Calculated properties

Mn-Au-Zn compound Mn2AuZn (No. 123)
functional: PBEsol
lattice parameter a: 3.188 Å
cell length c: 5.675 Å
crystal density: 10.72 g/cm³
average distance from each atom to its closest neighbor: 2.653 Å
minimum first-shell distance around Zn: 2.642 Å
longest Zn bond length in the first coordination shell: 3.188 Å

baddeleyite-type NbNO, uniaxial [001] strain of -1.5%
functional: PBE
lattice parameter a: 5.009 Å
b: 5.068 Å
cell length c: 5.134 Å
crystal density: 6.357 g/cm³
average distance from each atom to its closest neighbor: 2.011 Å
minimum first-shell distance around Nb: 1.992 Å
measured: NbNO (P21/c): a = 4.97, b = 5.033, c = 5.193 Å (298 K, X-ray diffraction, on the paper's own axes)

Sn5Si3 (P1), -0.8% biaxial strain in the (001) plane
functional: PBEsol
lattice parameter a: 6.149 Å
b: 6.439 Å
cell length c: 6.516 Å
crystal density: 5.559 g/cm³
average distance from each atom to its closest neighbor: 2.548 Å
minimum first-shell distance around Sn: 2.588 Å

potassium lithium tantalum oxide (KLiTa2O6) (No. 146), at a pressure of 6 GPa
functional: PBEsol
lattice parameter a: 5.414 Å
cell length c: 13.70 Å
crystal density: 7.217 g/cm³
average distance from each atom to its closest neighbor: 2.017 Å
minimum first-shell distance around Ta: 1.925 Å
longest Ta bond length in the first coordination shell: 2.027 Å

La2SO6 (No. 15), +1.6% equibiaxial strain in (010)
functional: PBE
lattice parameter a: 14.70 Å
b: 4.249 Å
cell length c: 8.582 Å
crystal density: 5.263 g/cm³
average distance from each atom to its closest neighbor: 1.886 Å
minimum first-shell distance around O: 1.488 Å
measured: La2SO6 (C2/c): a = 14.362, b = 4.288, c = 8.391 Å (single crystal, single-crystal diffraction, on the paper's own axes); unstrained La2SO6 (C2/c): density = 5.56 g/cm³ (directly measured density, not X-ray)

MnPtTe2 (Imm2), +2.4% biaxial strain in the (001) plane
functional: PBEsol
lattice parameter a: 4.209 Å
b: 11.23 Å
cell length c: 7.301 Å
crystal density: 9.729 g/cm³
average distance from each atom to its closest neighbor: 2.769 Å
minimum first-shell distance around Mn: 2.753 Å

hexagonal lithium zinc antimonide (No. 186)
functional: PBEsol
lattice parameter a: 4.396 Å
cell length c: 7.109 Å
crystal density: 5.418 g/cm³
average distance from each atom to its closest neighbor: 2.710 Å
measured: a = 4.431, c = 7.157 Å (GaGeLi type, diffractometer), density = 5.222 g/cm³ (GaGeLi type)

PbSi6C7 (R3m), -1.5% biaxial strain in the (0001) plane
functional: PBEsol
lattice parameter a: 3.115 Å
cell length c: 55.08 Å
crystal density: 4.948 g/cm³
average distance from each atom to its closest neighbor: 1.895 Å
minimum first-shell distance around Si: 1.829 Å
longest Si bond length in the first coordination shell: 1.905 Å

tungsten molybdenum sulfide (WMo3S8) (No. 187), +1% equibiaxial strain in (0001)
functional: PBE+D3(BJ)
lattice parameter a: 3.181 Å
cell length c: 24.09 Å
crystal density: 5.728 g/cm³
average distance from each atom to its closest neighbor: 2.408 Å
minimum first-shell distance around W: 2.413 Å
longest W bond length in the first coordination shell: 2.413 Å

In2ClI (No. 38)
functional: rVV10
lattice parameter a: 4.744 Å
b: 4.688 Å
cell length c: 12.43 Å
crystal density: 4.712 g/cm³
average distance from each atom to its closest neighbor: 3.055 Å
minimum first-shell distance around In: 2.896 Å

B2 TiZn (Pm-3m)
functional: PBEsol
lattice parameter a: 3.099 Å
crystal density: 6.317 g/cm³
average distance from each atom to its closest neighbor: 2.684 Å
minimum first-shell distance around Zn: 2.684 Å
longest Zn bond length in the first coordination shell: 2.684 Å
measured: a = 3.146 Å (B2 (CsCl type))

beryllium samarium chromium sulfide (BeSm3CrS7) (No. 173)
functional: PBE
lattice parameter a: 9.760 Å
cell length c: 6.054 Å

Ti3NiSi4 (Pm), -1% biaxial strain in the (001) plane
functional: PBEsol
lattice parameter a: 4.891 Å
b: 3.829 Å
cell length c: 6.000 Å
crystal density: 4.757 g/cm³
average distance from each atom to its closest neighbor: 2.415 Å
minimum first-shell distance around Ti: 2.465 Å

GaAlP2 (Cm), +2% biaxial strain in the (010) plane
functional: PBE
lattice parameter a: 20.57 Å
b: 3.847 Å
cell length c: 6.517 Å
crystal density: 3.066 g/cm³
average distance from each atom to its closest neighbor: 2.395 Å
minimum first-shell distance around Ga: 2.397 Å

MgGdAl2 (Pnma)
functional: PBE+U
lattice parameter a: 7.388 Å
b: 4.404 Å
cell length c: 10.82 Å

La2NAs (No. 156)
functional: PBEsol
lattice parameter a: 4.218 Å
cell length c: 7.344 Å
crystal density: 5.383 g/cm³
average distance from each atom to its closest neighbor: 2.526 Å

Si5C4Ge (No. 160)
functional: rev-vdW-DF2
lattice parameter a: 3.058 Å
cell length c: 46.63 Å
crystal density: 3.444 g/cm³
average distance from each atom to its closest neighbor: 1.945 Å

cadmium zinc telluride (Cd4ZnTe5) (No. 44), -4.5% equibiaxial strain in (001)
functional: PBE
lattice parameter a: 4.403 Å
b: 22.06 Å
cell length c: 6.889 Å
crystal density: 5.722 g/cm³
average distance from each atom to its closest neighbor: 2.760 Å
minimum first-shell distance around Cd: 2.821 Å

rubidium platinum sulfide (Rb2PtS2) (No. 71), uniaxial [100] strain of -1.2%
functional: PBE
lattice parameter a: 3.642 Å
b: 7.409 Å
cell length c: 10.03 Å
crystal density: 5.276 g/cm³
average distance from each atom to its closest neighbor: 2.801 Å
minimum first-shell distance around Rb: 3.429 Å
measured: Rb2PtS2 (Immm): a = 3.64, b = 7.33, c = 9.87 Å (diffraction, on the paper's own axes)

scandium aluminum nitride (Sc5AlN6) (No. 12), -1.5% equibiaxial strain in (001)
functional: PBEsol
lattice parameter a: 15.93 Å
b: 3.072 Å
cell length c: 5.450 Å
crystal density: 4.413 g/cm³
average distance from each atom to its closest neighbor: 2.154 Å
minimum first-shell distance around N: 2.092 Å

SnGe3S2Se2 (No. 44), at a pressure of 2 GPa
functional: PBE
lattice parameter a: 5.603 Å
b: 5.638 Å
cell length c: 11.31 Å
crystal density: 5.192 g/cm³
average distance from each atom to its closest neighbor: 2.620 Å
minimum first-shell distance around S: 2.456 Å

alpha-sodium vanadium trioxide
functional: PBE+U
lattice parameter a: 10.90 Å
b: 9.785 Å
cell length c: 6.017 Å
angle between the a and c axes of the conventional cell: 110.4 deg
measured: a = 10.543, b = 9.458, c = 5.876 Å (powder XRD, on the paper's own axes)

tantalum vanadium nitride (TaVN) (No. 129)
functional: PBE
lattice parameter a: 3.070 Å
cell length c: 7.463 Å
crystal density: 11.61 g/cm³
average distance from each atom to its closest neighbor: 2.135 Å

GaAlNSb (No. 160), at a pressure of 8 GPa
functional: PBE+D3(BJ)
lattice parameter a: 3.065 Å
cell length c: 23.90 Å
crystal density: 5.955 g/cm³
average distance from each atom to its closest neighbor: 2.080 Å
minimum first-shell distance around Sb: 2.664 Å
longest Sb bond length in the first coordination shell: 2.664 Å

hafnium zirconium tantalum silicide (HfZr2Ta5Si4) (No. 35)
functional: r2SCAN
lattice parameter a: 5.131 Å
b: 9.028 Å
cell length c: 8.802 Å
crystal density: 11.22 g/cm³
average distance from each atom to its closest neighbor: 2.649 Å

chromium iron boride (CrFeB8) (No. 10)
functional: PBEsol
lattice parameter a: 4.583 Å
b: 2.923 Å
cell length c: 5.351 Å
crystal density: 4.502 g/cm³
average distance from each atom to its closest neighbor: 1.773 Å
angle between the a and c axes of the conventional cell: 90.32 deg

titanium palladium nickel silicide (Ti2PdNiSi4) (No. 6)
functional: PBEsol
lattice parameter a: 5.114 Å
b: 3.693 Å
cell length c: 5.983 Å
crystal density: 5.485 g/cm³
average distance from each atom to its closest neighbor: 2.396 Å
angle between the a and c axes of the conventional cell: 91.49 deg

iron tantalum oxide (Fe3Ta4O13) (No. 8)
functional: PBE+U
lattice parameter a: 12.96 Å
b: 7.431 Å
cell length c: 7.508 Å
angle between the a and c axes of the conventional cell: 124.3 deg

rhenium oxide (Re3O4) (No. 166), at a pressure of 9 GPa
functional: PBEsol
lattice parameter a: 5.117 Å
cell length c: 18.64 Å
crystal density: 14.68 g/cm³
average distance from each atom to its closest neighbor: 2.035 Å
minimum first-shell distance around O: 1.966 Å
longest O bond length in the first coordination shell: 2.147 Å

Hf6CN5 (No. 164), uniaxial [1-100] strain of +1%
functional: r2SCAN
lattice parameter a: 3.231 Å
cell length c: 15.63 Å
crystal density: 13.63 g/cm³
average distance from each atom to its closest neighbor: 2.257 Å
minimum first-shell distance around Hf: 2.249 Å
longest Hf bond length in the first coordination shell: 2.324 Å

lutetium orthotantalate (No. 115)
functional: PBE
lattice parameter a: 3.550 Å
cell length c: 5.324 Å
crystal density: 10.39 g/cm³
measured: LuTaO4 (phase not stated): density = 9.75 g/cm³

Ti2S3Se (No. 156), -2.4% equibiaxial strain in (0001)
functional: PBE+D3(BJ)
lattice parameter a: 3.304 Å
cell length c: 11.73 Å
crystal density: 4.055 g/cm³
average distance from each atom to its closest neighbor: 2.413 Å
minimum first-shell distance around S: 2.375 Å
longest S bond length in the first coordination shell: 2.402 Å